Tl5Te3 (I4/mcm): theory against experiment

Lattice constant c: calculated: r²SCAN 12.76 Å; GGA-PBEsol 12.71 Å | expt.: 12.607 Å (tetragonal, 298 K); 12.589 Å (diffraction); 12.62 Å (diffraction); 12.61 Å (tetragonal)
Formation energy: calculated: r2SCAN+rVV10 -0.338 eV/atom; r²SCAN -0.347 eV/atom; GGA-PBE -0.277 eV/atom | expt.: -220 kJ/mol, or -0.28 eV/atom (formation enthalpy, experimental value quoted from earlier work); -215 kJ/mol, or -0.278 eV/atom (formation enthalpy, experimental value quoted from earlier work)
Volume: calculated: r2SCAN+rVV10 31.72 Å³/atom; r²SCAN 32.88 Å³/atom; GGA-PBE 33.69 Å³/atom; GGA-PBEsol 30.65 Å³/atom; PET-OMat-S (machine-learned potential) 33.6 Å³/atom | expt.: 31.44 Å³/atom (diffraction); 31.37 Å³/atom (diffraction)
Band gap: calculated: r2SCAN+rVV10 0.00 eV; r²SCAN 0.00 eV; GGA-PBE 0.00 eV; GGA-PBEsol 0.00 eV; rev-vdW-DF2 0.00 eV; HSE 0.00 eV | expt.: 0 eV (body-centered tetragonal, a metal, no gap)